With HSE06@PBE, we obtain for the (110) surface of zinc-blende GaN (F-43m) (15.9 Å film) a valence band maximum below the vacuum level of 6.6 eV. As measured, GaN (P63mc) has an ionisation energy of 7.5 eV (p-type; sum of electron affinity and band gap).
With PBEsol+D3, we obtain for a two-dimensional (2D) nanosheet of ordered Sn0.75Ge0.25S0.5Se1.5 (remark: doubtful) a valence band maximum below the vacuum level of 5.8 eV.
Calculations on the (001) rocksalt lithium iodide surface (slab thickness = 11.8 Å) with GGA-PBEsol yield a valence band maximum below the vacuum level of 6.0 eV. In the lab, LiI (Fm-3m) shows an ionisation energy of 7.3 eV (photoemission threshold).
With LDA, we obtain for the (11-20) surface of NaAlSSe (R3m) (5.4 Å film) a valence band maximum below the vacuum level of 4.8 eV.
Calculations on the (100) orthorhombic PdSeS surface (Pca21) (slab thickness = 8.5 Å) with HSE03 (remark: doubtful: the step to a band edge, which was taken from another method's bands, may not hold here) yield a valence band maximum below the vacuum level of 5.4 eV.
With PBE+D3(BJ), we obtain for a sheet of δ-GaSe (P63mc) (2 layers) a valence band maximum below the vacuum level of 5.5 eV. When GaSe (phase not stated) is measured, the ionisation energy is 5.4 eV.
With WC, we obtain for In substituting for Ir (In_Ir) in a sheet of CoIrCl6 (1 in every 4 substituted) a valence band maximum below the vacuum level of 6.4 eV.
With LDA, we obtain for a two-dimensional (2D) nanosheet of rhombohedral CaCl2 (calcium dichloride) (R-3m) (1 monolayer) a valence band maximum below the vacuum level of 8.2 eV.
Calculations on the (100) surface plane of monoclinic YTaO4 (yttrium orthotantalate) (P21) (slab thickness = 5.1 Å) with HSE06@PBE yield a valence band maximum below the vacuum level of 7.9 eV.
Calculations on a sheet of PtNiO4 (C2/m) (2 layers) with LDA yield a valence band maximum below the vacuum level of 7.6 eV.
With PBE+D3(BJ), we obtain for the (010) monoclinic ordered In0.2Al0.8P0.6As0.4 surface (Cm) (slab thickness = 8.0 Å) a valence band maximum below the vacuum level of 5.5 eV.
Calculations on a sheet of 3R-WS2 (R3m) (2 layers) with r²SCAN (remark: doubtful) yield a valence band maximum below the vacuum level of 5.5 eV. As measured, WS2 (R3m) has an ionisation energy of 5.74 eV (film, 1 layer).
With PBEsol+D3(BJ), we obtain for a two-dimensional (2D) nanosheet of monoclinic ordered GaSe0.25S0.75 (Cm) (2-layer slab) (remark: doubtful) a valence band maximum below the vacuum level of 5.8 eV.
Calculations on the (010) monoclinic ordered Cd0.75Zn0.25Se0.5Te0.5 surface (Cm) (slab thickness = 6.6 Å) with rSCAN yield a valence band maximum below the vacuum level of 5.7 eV.
Calculations on the (010) surface plane of orthorhombic TlVO3 (thallium(I) metavanadate) (Pbcm) (slab thickness = 11.0 Å) with r²SCANh yield a valence band maximum below the vacuum level of 7.6 eV.
With GGA-PBE, we obtain for the (010) orthorhombic CdZn2Se3 surface (Imm2) (slab thickness = 18.7 Å) a valence band maximum below the vacuum level of 5.7 eV.
With LDA, we obtain for the (110) chalcopyrite MgSnAs2 surface (I-42d) (slab thickness = 10.8 Å) a valence band maximum below the vacuum level of 5.3 eV.
With SCAN, we obtain for the (110) cubic gallium(III) arsenide surface (slab thickness = 22.0 Å) a valence band maximum below the vacuum level of 5.1 eV. Measurements on it find an ionisation energy of 5.47 eV (single crystal, (110) face, cleaved surface, photoelectric yield spectra).
Calculations on the (010) surface plane of demicheleite-(I) (bismuth sulfide iodide) (Pnma) (slab thickness = 4.2 Å) with PBE0@PBE yield a valence band maximum below the vacuum level of 7.3 eV. In the lab, BiSI (Pnma) shows an ionisation energy of 6.1 eV (approximate; BiOI contamination observed on sample surface).
Calculations on a two-dimensional (2D) nanosheet of Sn3PbO4 with PBE+D3(BJ) (remark: doubtful) yield a valence band maximum below the vacuum level of 5.3 eV.
Calculations on a two-dimensional (2D) nanosheet of CdCl2-type cadmium(II) bromide (R-3m) (2-layer slab) with r²SCAN+D4 yield a valence band maximum below the vacuum level of 7.6 eV.
Calculations on the (11-20) surface of MgCd2O3 (P3m1) (8.7 Å film) with GGA-PBE yield a valence band maximum below the vacuum level of 5.5 eV.
With GGA-PBEsol, we obtain for a two-dimensional (2D) nanosheet of Al4PN3 a valence band maximum below the vacuum level of 4.9 eV.
Calculations on the (100) cubic germanium monotelluride surface (Fm-3m) (slab thickness = 18.0 Å) with rVV10 (remark: doubtful: the cells may differ in a second way, such as a distortion that only some of them made, so their differences needn't come from the stated change) yield a valence band maximum below the vacuum level of 4.4 eV.